Computed values

With SevenNet-0 (machine-learned potential), we obtain for NiCuAl<sub>2</sub> (P4/mmm, no. 123) (remark: doubtful: it relaxed to a cell whose proportions differ from the given one's by over 8%) an elastic constant C44 of 28.50 GPa, a Poisson's ratio (Hill average) of 0.386, a longitudinal speed of sound in a polycrystal of 4.977 km/s, a transverse speed of sound in a polycrystal of 2.143 km/s and an elastic Debye temperature of 308.5 K. With rev-vdW-DF2, we obtain for ScAl<sub>2</sub>BN<sub>4</sub> (P3m1, no. 156) (at the lattice parameters of GaAl<sub>2</sub>BN<sub>4</sub>) (remark: doubtful) a density of states within about 0.2 eV of the Fermi level of 0.080 states/eV per atom. With GFN1-xTB (tight binding), we obtain for InGa4AlP6 (Cm) (+1.5% biaxial strain in the (100) plane) an energy relative to the unstrained cell of 4.337 meV/atom and a mean in-plane stress, positive in tension of 2.013 GPa. With GGA-PBE, we obtain for SmCuGa3 (I-4m2) a density of states within about 0.2 eV of the Fermi level of 1.797 states/eV per atom, a spin polarisation near the Fermi level of 80.87 % and a largest spin moment on one atom of 5.420 μB. With GGA-PBEsol, we obtain for TiTaSi<sub>2</sub> (P-6m2, no. 187) a density of states within about 0.2 eV of the Fermi level of 0.415 states/eV per atom and a mean Fermi velocity of 6.629 10⁵ m/s. Calculations on Ca<sub>3</sub>CS (Pm-3m, no. 221) with GGA-PBEsol yield a density of 2.392 g/cm³, a mean distance to the nearest neighbour of 2.626 Å, a lattice constant a of 4.850 Å and a mean distance from the S site to its 12 nearest neighbours of 3.429 Å. Calculations on NiAs-type AlP (P63/mmc) with PET-OMAD-S (machine-learned potential) yield an energy relative to the wurtzite structure of 164.1 meV/atom. Calculations on Nd<sub>3</sub>Co<sub>4</sub>Ga<sub>4</sub> (I-43m, no. 217) with GGA-PBE yield a volume of 18.5 Å³ per atom. With r2SCAN meta-GGA, we obtain for Zn5S3SeTe (Imm2) (remark: doubtful) a hole mass (harmonic mean over directions) of 0.492 m_e. Calculations on SiGe7 (P3m1) (-1.5% uniaxial strain along [0001]) with GFN1-xTB (tight binding) yield an energy relative to the unstrained cell of 1.920 meV/atom and a uniaxial stress, positive in tension of -1.713 GPa. With PET-OMAD-S (machine-learned potential), we obtain for wurtzite SiGe (P63mc) an energy relative to the Cc structure of 5.14 meV/atom. Calculations on wurtzite InSb (Cmc2₁ starting structure) with GGA-PBEsol yield an energy relative to the rocksalt structure of -72.03 meV/atom. Calculations on rock-salt YSe (Fm-3m) (at 2 GPa) with PW91 yield a volume of 23.4 Å³ per atom. In the lab, YSe (Fm-3m) at ambient pressure shows a volume of 23.76 Å³/atom (diffraction). Calculations on Li<sub>2</sub>SiO<sub>3</sub> (Cmc2<sub>1</sub>, no. 36) (ε<sub>biax</sub> = -1.2% in the (001) plane) with PET-MAD-S 1.6+D3(BJ) (machine-learned potential) yield a volume of 9.4 Å³ per atom. In the lab, unstrained Li2SiO3 (Cmc21) shows a volume of 9.84 Å³/atom (diffraction). Calculations on W4S3Se5 (Cm) with DFT-LDA (remark: doubtful) yield an electron effective mass of 0.47 electron masses. With GGA-PBE, we obtain for ZrNiSi<sub>2</sub> (Pmn2<sub>1</sub>, no. 31) (ε<sub>biax</sub> = -1% in the (010) plane) a volume of 14.4 Å³ per atom. Calculations on ordered InTe<sub>0.125</sub>S<sub>0.375</sub>Se<sub>0.5</sub> (P3m1, no. 156) (-2% strain applied along the [1-100] axis) with SevenNet-0+D3(BJ) (machine-learned potential) yield a volume of 28.7 Å³ per atom. Calculations on ordered Ga<sub>0.25</sub>Al<sub>0.75</sub>N (Cm, no. 8) (ε<sub>biax</sub> = +0.5% in the (001) plane) with PBE+D3 yield a hole mass (harmonic mean over directions) of 0.731 m_e, an energy relative to the unstrained cell of 0.604 meV/atom and a mean in-plane stress, positive in tension of 1.832 GPa. With GGA-PBEsol, we obtain for TaW5Mo2 (Pm) (+1% biaxial strain in the (010) plane) a lattice constant a of 2.770 Å, a lattice constant b of 4.427 Å, a lattice constant c of 10.46 Å, a density of 16.78 g/cm³, a mean distance to the nearest neighbour of 2.726 Å and a shortest distance from W to its first shell of neighbours of 2.720 Å. With GGA-PBE, we obtain for an atomically thin sheet of TiSnSSe<sub>3</sub> (uniaxial Δa/a<sub>0</sub> = +2% at fixed transverse dimensions, with a the shortest lattice vector) (remark: doubtful) an energy relative to the unstrained cell of 3.060 meV/atom. With AM05, we obtain for TiSiO<sub>4</sub> (P2, no. 3) (remark: doubtful) a hole mass (harmonic mean over directions) of 2.027 m_e. Calculations on ordered Sn<sub>0.0625</sub>Ge<sub>0.0625</sub>Si<sub>0.875</sub> (P-42m, no. 111) with GGA-PBEsol yield a volume of 20.9 Å³ per atom. With DFT-LDA, we obtain for TiSn<sub>3</sub>Se<sub>8</sub> (P-3m1, no. 164) (remark: doubtful: it includes the strain energy of another functional's geometry) a formation energy of -0.50 eV per atom. With r2SCAN meta-GGA, we obtain for ThCN (C2/m) (+2% biaxial strain in the (100) plane) a theoretical band gap of 2.27 eV.